Simulation summary

Formula; Symmetry; System; Theory; Remark; Result; observed
Ru₇Ni₃; C2/m, No. 12; -; GAM; -; DOS near EF (about ±0.2 eV) 1.346 states/eV per atom; -
AlGaN₂; P3m1, No. 156; [11-20] axis strained uniaxially by -2.4%; HSE06; -; "computed minimum direct band gap 3.734 eV; hole effective mass (harmonic mean over directions) 0.645 m0"; -
InSe (indium(II) selenide); -; 2D slab, uniaxial ε = -0.8% along the shortest lattice translation; GLLB-SC; -; computed bandgap energy 2.71 eV; -
Tl₃AsSe₃ (thallium arsenic selenide); R3m, No. 160; +2.25% [1-100] uniaxial strain, lateral dimensions fixed; HSE06@PBE; -; computed minimum direct band gap 1.088 eV; unstrained Tl3AsSe3 (R3m): band gap = 1.3 eV
Cs₂Rb₂KCuSb₂; R-3m, No. 166; +2% equibiaxial strain in (10-10); MACE-MPA-0 (machine-learned potential); -; volume 42.6 Å^3/atom; -
C₃F₃BrN₂S₃; P2₁/m, No. 11; -; rVV10; -; volume 17.7 Å^3/atom; -
Sc₃HfCd₄; P4/mmm, No. 123; -; MACE-MPA-0 (machine-learned potential); -; bulk modulus K 72 GPa; -
CaSn₂S₃; P-3m1, No. 164; P = 3 GPa; r2SCANh+SOC; -; computed bandgap energy 0.85 eV; -
Mg₅Ag₆Al; Immm, No. 71; at the lattice parameters of Mg₅Ag₆In; r²SCAN; -; bulk modulus K 64 GPa; -
SbNiCl₆; R-3, No. 148; P = 3 GPa; LDA; -; volume 20.0 Å^3/atom; -
V3Cr5; P4/mmm; -; SevenNet-0 (machine-learned potential); -; volume 12.0 Å^3/atom; -
B₂AsBi; R3m, No. 160; -; BEEF-vdW; -; volume 17.6 Å^3/atom; -
HfPd₄In₃; R-3m, No. 166; -; PBEsol; -; "lowest ω_opt(Γ) (< 0 if imaginary) 57.08 cm^-1; reflectivity at 589 nm 51.83 %; index of refraction at 589 nm 2.867; optical extinction coefficient at a wavelength of 589 nm 2.976; index of refraction at 193 nm 1.517; optical extinction coefficient at a wavelength of 193 nm 2.272"; -
BiAsTe; Pnma, No. 62; at the lattice parameters of BiAsSe; LDA; -; DOS near EF (about ±0.4 eV) 0.185 states/eV per atom; -
wolframite-type gallium orthotantalate; -; -; HSE06+BSE; doubtful: the k-points may have missed a band edge, or a crossing of bands; lowest direct exciton binding energy 0.569 eV; -
Nb₅Se₃S; Cm, No. 8; -; r²SCAN; -; "ρ 7.330 g/cm^3; average nearest-neighbor distance 2.589 Å; a-axis lattice constant 13.89 Å; unit-cell parameter b 3.415 Å; lattice parameter c 9.742 Å; angle β between the conventional lattice vectors a and c 134.0 °"; -
IrIn2; Fddd; -3% biaxial strain in the (001) plane; HSE06; -; computed bandgap energy 0.00 eV; -
AuAg₆; R-3m, No. 166; P = 2.5 GPa; WC; -; DOS near EF (about ±0.2 eV) 0.279 states/eV per atom; -
W3Se2Te4; P3m1; -1.6% uniaxial strain along [1-100]; LDA; -; average electron effective mass 0.46 m0; -
orthorhombic caesium lead bromide; -; -; HSE06; -; volume 39.5 Å^3/atom; volume = 39.66 Å³/atom (293 K, diffraction)
AgNCO; R3m, No. 160; -; PBEsol; without LO-TO splitting; highest Γ-point phonon frequency 2186 cm^-1; -
MnNiSeS₃; Cm, No. 8; -; HSE06; -; maximum site-projected spin moment 3.320 μB; -
PbB₂O₄ (lead metaborate); Cccm, No. 66; -; r²SCAN; -; computed minimum direct band gap 2.857 eV; -
FeMn₂Si₂; Immm, No. 71; at the lattice parameters of FeTi₂Si₂; TM; -; "DOS near EF (about ±0.2 eV) 0.581 states/eV per atom; electron spin polarization in an energy window around EF -19.43 %; maximum site-projected spin moment 3.126 μB"; -